Within HSE06, on the structure from r2SCAN+U, of the electrons alone, at long wavelengths, Sr2MnTiO5 (Ima2) is found to have a double refraction of 0.065 and a refractive index (RI) of 2.076.

a Ca2Rh3Ge(10-11) slab (R-3m) was studied in DFT-r2SCAN, where its WF equals 2.64 eV.

Within DFT-r2SCAN, C15 ScNi2 is found to have a modulus of rigidity (G) of 67 GPa and a Young's modulus of elasticity of 177 GPa.

Within DFT-r2SCAN, CsLaZnTe3 (Cmcm) is found to have a κ_lat along the a axis at room temperature from the phonon Boltzmann equation in r2SCAN of 1.14 W/m-K, a b-axis lattice thermal conductivity at room temperature from the Boltzmann transport equation with r2SCAN of 0.28 W/m-K, a lattice contribution to the c-axis thermal conductivity at room temperature from Boltzmann transport theory at the r2SCAN level of 0.65 W/m-K, a κ-weighted median phonon MFP (r2SCAN, BTE, 300 K) of 9.0 nm, a Tr(κL)/3 of the isotopically pure material at room temperature (BTE, r2SCAN functional) of 0.69 W/m-K and a r2SCAN BTE 4ph share of heat-carrying phonon scattering at room temperature of 15.3 %.

Hf3GaN (Cmcm) was studied in r2SCAN+rVV10, where its second-largest principal plasma energy ħω_p as a fraction of the largest equals 0.60, its solar absorptivity of a planar surface equals 48 %, its visible light transmittance of a film 10 nm thick equals 27 %, its quasi-static Q_LSPR (−ε1/ε2) at 1550 nm equals 0.56, its reflectance (1550 nm) equals 67 % and its reflectivity difference ΔR between polarisations at λ = 1550 nm equals 31 points.

Within DFT-r2SCAN, Sr2Al2O5 (Pbca) is found to have an average volume per atom of 13.7 Å³ per atom.

an orthorhombic zinc silicon nitride(120) slab (Pna21) was studied in DFT-r2SCAN, where its γ_surf equals 2.22 J m⁻².

K4ThO4 (P-1) was studied in DFT-r2SCAN, where its K0 equals 30 GPa.

Within HSE06+D3, P2Te3 (P21/c) is found to have a net magnetic moment μ of 0.00 μB per atom.

W4Mo (I4/m) was studied in DFT-r2SCAN, where its formation energy per atom equals 0.00 eV per atom.

Within rev-vdW-DF2, SrCaAl2Si2N6 (P1) is found to have a computed Eg of 3.26 eV.

Within an index that was given by hand, BaPd2As2 (I4/mmm) (gap: HSE06) (remark: with an index that was given by hand) is found to have a two-pitch best-focus delta of the mask of 10.5 nm, a film thickness required to reach an optical density of 3 at 193 nm of 65 nm, a dense-line contrast of the mask of 94.8 %, a thin-film refractive index (n) at λ = 193 nm of 1.26 and a film k at 193 nm of 1.70.

Ge4SbTe5 (Immm) was studied in r2SCAN+rVV10, where its average volume per atom equals 27.0 Å³ per atom.

Within G0W0@r2SCAN, with spin-orbit coupling where it matters, at 300 K, Ge4TeSe3 (R3m) is found to have a G0W0 electron density-of-states effective mass of 0.32 m0.

Within DFT-r2SCAN, the (10-12) surface of Nd3N2 (P-3m1) is found to have a WF of 2.63 eV.

Ca2GeO4 (Pnma) was studied in Boltzmann equation in r2SCAN, where its fraction of the phonon thermal conductivity carried by interband tunneling at room temperature (r2SCAN BTE) equals 5.00 %, its max-to-min anisotropy ratio of the phonon thermal conductivity at room temperature from r²SCAN BTE calculations equals 1.57, its minimum principal component of κph(300 K) from the BTE at the r²SCAN level equals 5.14 W/m-K, its mean phonon Γ/ω at room temperature (r2SCAN BTE) equals 1.60 % and its average lattice thermal conductivity at room temperature (r2SCAN) equals 7.06 W/m-K. In experiments on Ca2GeO4 (cunyite, Pnma), the thermal conductivity is 0.03 W/(cm K) (298 K, Cr4+-doped laser crystal).

Within DFT-r2SCAN, the (31-2) surface of Ti3Ta2C4 (C2/m) is found to have a WF of 3.89 eV.

NaSr2Au4 (R-3m) was studied in r2SCAN, from the Fermi surface, where its mean free-carrier plasma frequency ωpl equals 3.99 eV.

Sc5Zr3N8 (R-3m) was studied in DFT-r2SCAN, where its intrinsic London penetration depth from r²SCAN, with any correction for spin-orbit coupling equals 39 nm, its ξ0 (clean limit, r2SCAN + any SOC correction) equals 2010 nm, its λ⟨ω²⟩ (r2SCAN, with any SOC correction) equals 912 meV² and its logarithmic average phonon frequency ω_log in r2SCAN, including any spin-orbit correction equals 43.4 meV.

a PbSb2O6-type calcium metaantimonate(0001) slab (P-31m) was studied in DFT-r2SCAN, where its γ_surf equals 0.92 J m⁻².

Within r2SCAN with the coupling to phonons, Sc5ZrN6 (C2/m) is found to have a r2SCAN electronic specific heat coefficient γ, including any spin-orbit correction of 4.39 mJ/(mol K²).

Within r2SCAN+rVV10, NiP (nickel monophosphide) (Pbca) is found to have a ⟨ε2^inter⟩ (λ = 800–2500 nm) of 43.5, an average C_abs/V of a small sphere in water (λ = 700–1350 nm) of 4.8 μm² per μm³ and an average C_abs/V of a small sphere in water (λ = 400–700 nm) of 12.9 μm² per μm³.

Within DFT-r2SCAN, TaMo8 (I4/mmm) is found to have a modulus of rigidity (G) of 124 GPa and a Young's modulus of elasticity of 322 GPa.

Hg(CN)2 (I-42d) was studied in r2SCAN+rVV10, where its average volume per atom equals 19.6 Å³ per atom. As measured, it has a volume of 20.90 Å³/atom (diffraction).